Calculated properties

With HSE06, we obtain for Cs2Cu2Cd2Se3S (space group Cm) (+0.75% uniaxial strain along [100]) an electron effective mass of 0.28 m_e.
With MS-B86bl, we obtain for NbWCd₂N₄ (space group P6̄m2) a volume of 11.8 Å³/atom.
With SCAN, we obtain for PdMoTiHf (space group P4mm) (+3.6% biaxial strain in the (001) plane) a volume of 17.3 Å³/atom.
Calculations on Ni₃Pt₅ (space group I4̄m2) with HSEsol yield a density of states within about 0.2 eV of the Fermi level of 0.516 states/eV per atom, a spin polarisation near the Fermi level of -46.44 % and a largest spin moment on one atom of 1.207 μB.
With HSE12, we obtain for Al₃Ga₄Sb₄As₃ (space group Imm2) a calculated band gap of 1.41 eV.
Calculations on AuMo₂ (space group I4/mmm) with OFR2 (remark: doubtful: it includes the strain energy of another functional's geometry) yield a formation energy of 0.26 eV/atom.
Calculations on InNa₂BS₄ (space group I4̄) with r²SCAN yield a hole mass (harmonic mean over directions) of 0.627 m_e.
Calculations on UK₂O₄ (space group I4/mmm) with r²SCAN yield a lattice constant a of 4.340 Å, a lattice constant c of 13.20 Å, a density of 5.078 g/cm³, a mean distance to the nearest neighbour of 2.212 Å, a shortest distance from O to its first shell of neighbours of 1.927 Å and a longest distance from O to its first shell of neighbours of 2.170 Å. In the lab, it shows a = 4.332, c = 13.138 Å (K2NiF4 type).
Calculations on HfCa₂O₄ (space group I4/mmm) with TASK yield a hole mass (harmonic mean over directions) of 1.439 m_e.
Calculations on ZrSrTeO₆ (space group P312) with GGA-PBEsol yield a calculated band gap of 2.78 eV.
Calculations on Hf5C4Se (space group R-3m) with HSE06 yield a calculated band gap of 0.00 eV.
With GGA-PBEsol, we obtain for Lu3Cu3SeS5 (space group P31m) (+1.5% shear strain between [1-100] and [11-20]) a calculated smallest direct gap of 1.700 eV.
With HSE12s+SOC, we obtain for Bi₂SnGa (space group Fm3̄m) a calculated band gap of 0.00 eV.
Calculations on CuNCO (space group P2₁/m) with mTASK yield a hole mass (harmonic mean over directions) of 1.660 m_e.
With HSE06, we obtain for Ga₄InN₂As₃ (space group R3m) (+2.4% uniaxial strain along [11-20]) a calculated band gap of 0.00 eV.
With HSE12s, we obtain for Mo₂V₃Al₂ (space group C2/m) (on the lattice of Hf2V3Mo2) (remark: doubtful: a control may not isolate what it is meant to, or may not be quite as described) a density of states within about 0.2 eV of the Fermi level of 0.596 states/eV per atom.
Calculations on Ga₂Ca₃O₆ (space group I4/mmm) with LAK yield an electron effective mass of 0.40 m_e.
Calculations on HFeOSe (space group Pm) with GGA-PBEsol yield a formation energy of -0.59 eV/atom.
Calculations on MnFe2MgN (space group P4/mmm) with MACE-MPA-0 (machine-learned potential) yield a bulk modulus of 132 GPa.
With PET-OMat-S+D3(BJ) (machine-learned potential), we obtain for Ga₇InTe₃Se₅ (space group P3m1) a volume of 27.0 Å³/atom.
With r²SCAN, we obtain for SnHf₂SiO₈ (space group Cmm2) an electron effective mass of 0.64 m_e.
Calculations on Cu₅NiRh₄ (space group P3m1) (+0.5% biaxial strain in the (0001) plane) with GGA-PBEsol (remark: doubtful) yield a magnetic moment of 0.10 μB/atom.
Calculations on MoY₂Ca₃O₉ (space group P3̄m1) with GW (G0W0@r2SCAN) yield a calculated smallest direct gap of 3.908 eV.
Calculations on AgAlS2 (space group Ama2) with HSE06 yield a volume of 21.5 Å³/atom. When AgAlS2 (P3m1) is measured, the volume is 18.14 Å³/atom (diffraction).
With LDA, we obtain for Hf2S2SeTe (space group Cm) (remark: doubtful: it includes the strain energy of another functional's geometry) a formation energy of -1.37 eV/atom.
Calculations on In2B3N5 (space group I-4m2) with LAK yield a volume of 9.3 Å³/atom.
With r2SCAN+rVV10, we obtain for In₂Sn₂Te₅ (space group P3̄m1) a density of states within about 0.2 eV of the Fermi level of 0.190 states/eV per atom.
With LDA, we obtain for Ti₂Hf₂S₅Se₃ (space group Pm) a density of states within about 0.4 eV of the Fermi level of 0.223 states/eV per atom.
Calculations on Pd₃Se₄ (space group Fd3̄m) (on the lattice of Mn3Se4) with HSE12s yield a density of states within about 0.4 eV of the Fermi level of 0.382 states/eV per atom.
Calculations on AlSr₂BaO₄F (space group I4/mcm) (-1.6% biaxial strain in the (110) plane) with GGA-PBEsol yield a hole mass (harmonic mean over directions) of 1.771 m_e, an energy relative to the unstrained cell of 4.888 meV/atom and a mean in-plane stress, positive in tension of -3.450 GPa.
Calculations on TiHfCa₂O₆ (space group I4/m) with r²SCAN yield a volume of 12.0 Å³/atom.
Calculations on Sn₂Al₂BaO₈ (space group P3̄) with GGA-PBEsol yield an electron effective mass of 0.46 m_e.